DFT results

hexagonal Ti3Ir2Ga3 in P-62m, hexagonal was studied in PET-OMAD-S (machine-learned potential), where its volume equals 15.4 Å³ per atom. rhombohedral BaSrTe2O6 in R-3, rhombohedral was studied in rMS-RPBEl, where its volume equals 20.6 Å³ per atom. Within SevenNet-l3i5 (machine-learned potential), tetragonal AlB2P2As in I-4m2, tetragonal is found to have a volume of 14.7 Å³ per atom. L21 ScPd2In was studied in HSE, where its volume equals 17.5 Å³ per atom. Within r²SCAN, A15 V3Si in Pm-3n, cubic (-2% uniaxial strain along [110]) is found to have a volume of 12.7 Å³ per atom. In experiments on unstrained V3Si (Pm-3n), the volume is 13.15 Å³/atom (diffraction). Within vdW-DF2, cubic HfAg3S4 in P-43m, cubic is found to have a volume of 32.3 Å³ per atom. Within r²SCAN, tetragonal K2AuCl4 in P4/mmm, tetragonal is found to have a volume of 29.6 Å³ per atom. orthorhombic TiMnSn2O8 in Immm, orthorhombic was studied in PET-OMat-S (machine-learned potential), where its volume equals 11.4 Å³ per atom.